Computed values

PdSe2 [P2_1/c, No. 14] (at 3 GPa) was studied in PET-OMat-S (machine-learned potential) (remark: without LO-TO splitting), where its top zone-centre optical mode equals 216 1/cm. In the lab, PdSe2 (orthorhombic puckered pentagonal layered, Pbca) at ambient pressure shows a highest zone-centre phonon of 271.5 cm⁻¹ (300 K, Raman). Within DFT (PBEsol), La2Pt4ZnAg3 [C222, No. 21] (+2% biaxial strain in the (100) plane, other dimensions held) (remark: without LO-TO splitting) is found to have a top zone-centre optical mode of 169 1/cm. Within r2SCAN+D3(BJ), MgVAsO2F8 [Cm] (remark: without LO-TO splitting) is found to have a top zone-centre optical mode of 1129 1/cm. Mg2AgInTe4 [I-42m] was studied in PET-MAD-S 1.6+D3(BJ) (machine-learned potential) (remark: without LO-TO splitting), where its top zone-centre optical mode equals 259 1/cm. SrSiTeO6 [P-6c2] was studied in r2SCAN+D3(BJ)-ATM (remark: without LO-TO splitting), where its top zone-centre optical mode equals 827 1/cm. Rb2Ga2SiGe [P-6m2] was studied in DFT (PBEsol) (remark: without LO-TO splitting), where its top zone-centre optical mode equals 356 1/cm. ordered Mg0.25Hg0.75S [I-42m, No. 121] was studied in PET-OMat-S+D3(BJ) (machine-learned potential) (remark: without LO-TO splitting), where its top zone-centre optical mode equals 347 1/cm. Within r2SCAN+D3(BJ), LaCl2I [R-3m, No. 166] (remark: without LO-TO splitting) is found to have a top zone-centre optical mode of 261 1/cm. Tl2GeS [I-42d] was studied in DFT (LDA) (remark: without LO-TO splitting), where its top zone-centre optical mode equals 220 1/cm. Sr2MgAg [P4mm] was studied in DFT (PBEsol) (remark: without LO-TO splitting), where its top zone-centre optical mode equals 203 1/cm. Ta4CO [C2/m, No. 12] (on the lattice of Ta4CN) was studied in DFT (r2SCAN) (remark: without LO-TO splitting), where its top zone-centre optical mode equals 659 1/cm. Within BLYP, AgTlGeBr6 [P312] (remark: without LO-TO splitting) is found to have a top zone-centre optical mode of 169 1/cm.